crystal; symmetry; system; method; remark; result; observed
NiPt2Si3Zr3; P3m1, #156; -; r2SCAN; -; elastic Debye temperature 379.1 K; -
CdCu2GeS3Se; Cm, #8; -; r2SCAN; -; elastic Debye temperature 292.8 K; -
TiMn2Ga; Fm-3m; on the lattice of TiRu2Ga; PBEsol; doubtful; elastic Debye temperature 427.4 K; -
InAl4N2As3; I-4m2; -; r2SCAN; -; elastic Debye temperature 409.1 K; -
L12 Ir3V; -; at 2 GPa; HSE06; -; elastic Debye temperature 497.2 K; -
BCePRu2; Cmcm, #63; -; PBEsol; -; elastic Debye temperature 388.8 K; -
LiAlS2 (lithium aluminum disulfide); I-42d, #122; -; PBEsol; -; elastic Debye temperature 390.0 K; -
CrHf2Zn; P4/mmm, #123; on the lattice of Ti2CrZn; PBEsol; -; elastic Debye temperature 316.8 K; -
Ag7Ni2; Fmmm, #69; -; PET-OMat-S (machine-learned potential); -; elastic Debye temperature 228.4 K; -
FeAg3; Pm-3m; -; PBEsol; not the ground state; elastic Debye temperature 177.9 K; -
NbNi2Rh; P4/mmm, #123; -; PBEsol; -; elastic Debye temperature 489.9 K; -
Cd2MgSSe2; Imm2, #44; -; PBEsol; -; "elastic Debye temperature 209.1 K; hole mass (harmonic mean over directions) 0.279 m_e"; -
MgSiN2; Cm; on the lattice of MgGeN2; PBEsol; -; elastic Debye temperature 816.6 K; unstrained MgSiN2 (Pna21): Debye temperature = 900 K (polycrystal, from elastic constants)
MgS3Sr2; P-3m1, #164; -; PBEsol; -; elastic Debye temperature 358.3 K; -
CdMn3O4; R-3m, #166; -; r2SCAN; -; elastic Debye temperature 453.2 K; -
As3In4N; P3m1, #156; -; PBEsol; -; elastic Debye temperature 229.9 K; -
Cd4MnRh2; P4/mmm, #123; on the lattice of MnRh2Ga4; PBEsol; -; elastic Debye temperature 301.3 K; -
Al3Cd2MgSc6; C2/m, #12; on the lattice of MgCd2Sc6In3; r2SCAN; -; elastic Debye temperature 358.1 K; -
B2 NiAl; Pm-3m; -; PET-OMat-S (machine-learned potential); -; elastic Debye temperature 511.4 K; -
Nb2NiSb; P2_1/m, #11; on the lattice of Nb2NiAs; r2SCAN; -; elastic Debye temperature 369.2 K; -
Br4Na2Sn; Cmmm, #65; -; WC; -; elastic Debye temperature 149.2 K; -
WN (tungsten mononitride); Pnma, #62; -; PBEsol; -; elastic Debye temperature 582.9 K; -
LaLu2O4; Cmcm; -; PBEsol; -; elastic Debye temperature 401.6 K; -
CW2Zn; R-3m, #166; -; r2SCAN; -; elastic Debye temperature 343.7 K; -
B2GaIn4P7; Imm2, #44; -; MACE-MPA-0 (machine-learned potential); -; elastic Debye temperature 313.4 K; -
Bi3La6PSe2; C2/m, #12; -; r2SCAN; -; elastic Debye temperature 229.3 K; -
CV3; Pmmn, #59; -; PET-OMAD-S (machine-learned potential); -; elastic Debye temperature 611.5 K; -
Cr2AlC (chromium aluminum carbide); R3m, #160; -; HSE06; -; elastic Debye temperature 801.9 K; Cr2AlC (211 MAX phase, P63/mmc): Debye temperature = 648 K (calorimetric)
AlAsInSb; Pmc2_1, #26; on the lattice of InAlPSb; PBEsol; -; elastic Debye temperature 250.5 K; -
TiPdGe; F-43m; -; PET-OMat-S (machine-learned potential); -; elastic Debye temperature 357.2 K; -
Au2In2Sc3Zn2; Cm, #8; -; PBEsol; -; elastic Debye temperature 283.4 K; -
Ag2MgMoSe4; I-4, #82; -; HSE12s; not the ground state; elastic Debye temperature 180.7 K; -